Calculated properties

According to rev-vdW-DF2, Ge2Sc2S5 (space group P-3m1) has a formation energy per atom of -1.26 eV/atom.
According to GGA-PBEsol, α-gallium(III) oxide (space group R-3c) (-2% strain applied along the [0001] axis) has an electron band mass of 0.23 m_e. When Ga2O3 (alpha (corundum, rhombohedral), R-3c) is measured, the electron mass is 0.316 m_e (film, along c, infrared ellipsometry).
At the PET-OMat-S+D3(BJ) (machine-learned potential) level, GaIn3O6 (space group R3) (under biaxial strain of +1% in the (0001) plane) shows an energy relative to the unstrained structure of 2.475 meV atom⁻¹ and an average in-plane normal stress (+ tensile, − compressive) of 3.229 GPa.
According to GGA-PBE, VW (space group Cmmm) (under biaxial strain of -2% in the (001) plane) has a total density of states (TDOS) at EF of 0.861 states/eV per atom, an avg. Fermi velocity vF of 5.220 10⁵ m/s and an average in-plane normal stress (+ tensile, − compressive) of -7.546 GPa.